First-principles data

HSE06+BSE gives orthorhombic NaMgVO4 (Cmcm, #63) a lowest direct exciton binding energy of 2.079 eV, an EX (lowest bright state) of 3.452 eV and a refractive index n at 589 nm with electron-hole interaction of 1.944.
Experimentally, SrO (Fm-3m) has a static permittivity of 13.3 (273 K, dielectric measurement at 2 MHz). r2SCAN+D3(BJ) predicts that zinc blende strontium monoxide has a static dielectric constant of 6.7.
r2SCAN+D4 predicts that trigonal SrZnCdF6 (P312, #149) (biaxially strained by +2% in the (0001) plane) has a mean clamped-ion dielectric constant of 2.210, a static refractive index n(0) averaged over directions of 1.487 and an optical anisotropy Δn (ne − no) of -0.048.
r2SCAN+SOC predicts that tetragonal FeRh2In (P4/mmm, #123) (-4.5% uniaxial deformation along [100]) has a calculated energy gap of 0.00 eV.
Experiment gives unstrained CdO (Fm-3m) an optical gap of 2.5 eV. MS2 predicts that rock salt cadmium monoxide (biaxially strained by -2.25% in the (110) plane) has a calculated energy gap of 0.00 eV.
As measured, unstrained CuV2O6 (triclinic, P-1) has an ordered moment of 0.7 μB (for Cu, 0 K, powder neutron diffraction with NMR extrapolation). SCAN+rVV10 gives CuV2O6 (P-1) (+0.5% uniaxial strain along [001]) a largest atomic spin magnetic moment of 0.683 μ_B.
PET-OMAD-S (machine-learned potential) gives rhombohedral ordered In0.5Ga0.5P0.25As0.75 (R3m, #160) a frequency of the lowest Γ-point optical mode (negative values denote imaginary frequencies) of 35.40 cm^-1.
DFT (r2SCAN) predicts that orthorhombic ordered Cd0.4Hg0.6S0.6Se0.4 (Imm2, #44) has a unit-cell parameter a of 4.257 Å, a length of lattice vector b of 4.260 Å, a unit-cell parameter c of 29.91 Å, a density of 6.615 g cm⁻³, a mean distance to the closest neighbouring atom of 2.581 Å and a shortest Hg–neighbor distance in the first coordination shell of 2.572 Å.